Crystal & Space group & System & Theory & Remark & Result & measured \\
\hline
monoclinic Sn3SSe2 & #15 & at the lattice parameters of Pb3SSe2 & CAM-B3LYP & - & calculated lowest direct bandgap 2.468 eV & - \\
orthorhombic ScAl3N4 (scandium aluminum nitride) & #38 & +2% equibiaxial strain in (010) & DFT (LDA) & - & calculated lowest direct bandgap 3.077 eV & - \\
monoclinic copper germanium sulfide & - & (001) plane strained biaxially by +1.5%, remaining dimensions unchanged & PBEsol+D3 & doubtful: the gap is so narrow that the bands may be crossed or inverted & calculated lowest direct bandgap 0.088 eV & unstrained Cu2GeS3 (Cc): band gap = 1.65 eV (powder, 295 K, quantum-efficiency edge) \\
cubic Rb2LiRhF6 (rubidium lithium rhodium fluoride) & #225 & - & hybrid DFT (HSE06) & - & calculated lowest direct bandgap 4.442 eV & - \\
CsAgSnCl6 & P312 & +2.25% shear strain between [11-20] and [1-100] & evGW0@r²SCAN & - & calculated lowest direct bandgap 4.986 eV & - \\
tetragonal sodium tetraiodoaluminate (NaAlI4) & #82 & at the lattice parameters of CuAlI4 & hybrid DFT (HSE06) & - & calculated lowest direct bandgap 4.794 eV & - \\
rock-salt YN & Fm-3m & - & DFT (r2SCAN) & - & calculated lowest direct bandgap 0.983 eV & smallest direct gap = 1.45 eV (powder, optical absorption edge) \\
orthorhombic PtGeS & #29 & - & HLE17 & - & calculated lowest direct bandgap 0.953 eV & - \\
tetragonal aluminium niobate (AlNbO4) & #119 & initial symmetry I-4m2 & AM05 & - & calculated lowest direct bandgap 1.846 eV & - \\
Sc6YInO12 & R-3 & - & rVV10 & - & calculated lowest direct bandgap 4.311 eV & - \\
tetragonal InGa4P3As2 & #119 & - & hybrid DFT (HSE06) & - & calculated lowest direct bandgap 1.639 eV; direction-averaged hole mass m_h (harmonic mean) 0.199 m_e; G_Hill 47.11 GPa; VRH Young's modulus 117.5 GPa; elastic stiffness c11 148.8 GPa; elastic stiffness c12 27.37 GPa & - \\
Rb3Br2Cl & Cmcm & on the lattice of Cs3Br2Cl & DD-r²SCANH & - & calculated lowest direct bandgap 7.475 eV & - \\
tetragonal PbTiSe3 (lead titanium selenide) & #99 & - & rSCAN & doubtful: the gap is so narrow that the bands may be crossed or inverted & calculated lowest direct bandgap 0.481 eV & - \\
cubic Ba2AuP (barium gold phosphide) & #225 & - & DFT-PBEsol & - & calculated lowest direct bandgap 0.773 eV & - \\
tetragonal Zn2STe & #115 & under uniaxial strain of +1.6% in the [001] direction & hybrid DFT (HSE06) & - & calculated lowest direct bandgap 1.886 eV & - \\
tetragonal aluminium phosphate (AlPO4) & #82 & - & GW (G0W0 from LDA) & - & calculated lowest direct bandgap 9.034 eV & - \\
tetragonal Ga2Al4P3Sb3 & #115 & - & hybrid DFT (HSE06) & - & calculated lowest direct bandgap 1.152 eV & - \\
monoclinic Rb2KTlBr4 (rubidium potassium thallium bromide) & #10 & at the lattice parameters of Rb2KTlI4 & r²SCAN+SOC & - & calculated lowest direct bandgap 3.862 eV & - \\
tetragonal BaSr3Sn4O12 (barium strontium tin oxide) & #123 & - & HSE12s & - & calculated lowest direct bandgap 4.100 eV & - \\
tetragonal LiAg3I4 (lithium silver iodide) & #121 & (001) plane strained biaxially by +3%, remaining dimensions unchanged & HISS+SOC & - & calculated lowest direct bandgap 3.158 eV & - \\
tetragonal RbK2H2F & #139 & (001) plane strained biaxially by +1.5%, remaining dimensions unchanged & M08-SO & - & calculated lowest direct bandgap 6.728 eV & - \\
rhombohedral BaCdO2 (barium cadmium oxide) & #166 & - & hybrid DFT (HSE06) & - & calculated lowest direct bandgap 3.609 eV & - \\
rhombohedral SrCaNCl & #160 & - & WC & - & calculated lowest direct bandgap 2.034 eV & - \\
tetragonal calcium tungsten oxide (CaWO4) & #88 & - & OFR2 & - & calculated lowest direct bandgap 4.027 eV & - \\
rhombohedral PdHgF6 (palladium mercury fluoride) & #148 & - & evGW0@r²SCAN & - & calculated lowest direct bandgap 4.548 eV & - \\
trigonal In4Ga2P3As3 & #156 & - & GW (G0W0 from HSE06) & - & calculated lowest direct bandgap 0.989 eV & - \\
monoclinic Sr2Ca2IBr7 & #8 & - & DD-r²SCANH & - & calculated lowest direct bandgap 6.873 eV & - \\
1T-HfS2 & P-3m1 & -0.75% uniaxial strain along [11-20] & r²SCAN+D3(BJ) & - & calculated lowest direct bandgap 2.213 eV & - \\
tetragonal SrB2C2 & #140 & - & hybrid DFT (HSE06) & - & calculated lowest direct bandgap 1.406 eV & - \\
Sr2ZrSnO6 & Pm & - & hybrid DFT (HSE06) & - & calculated lowest direct bandgap 4.547 eV & - \\
cubic Cs2NaInH6 (cesium sodium indium hydride) & #225 & - & LDA (VWN) & - & calculated lowest direct bandgap 1.349 eV & - \\
trigonal Sn3Pt2S8Se2 & #156 & under uniaxial strain of -1% in the [11-20] direction & HSE06+D3(BJ) & - & calculated lowest direct bandgap 2.156 eV; energy relative to the unstrained structure 0.952 meV atom⁻¹; applied uniaxial stress (σ > 0 for tension) -1.504 GPa & - \\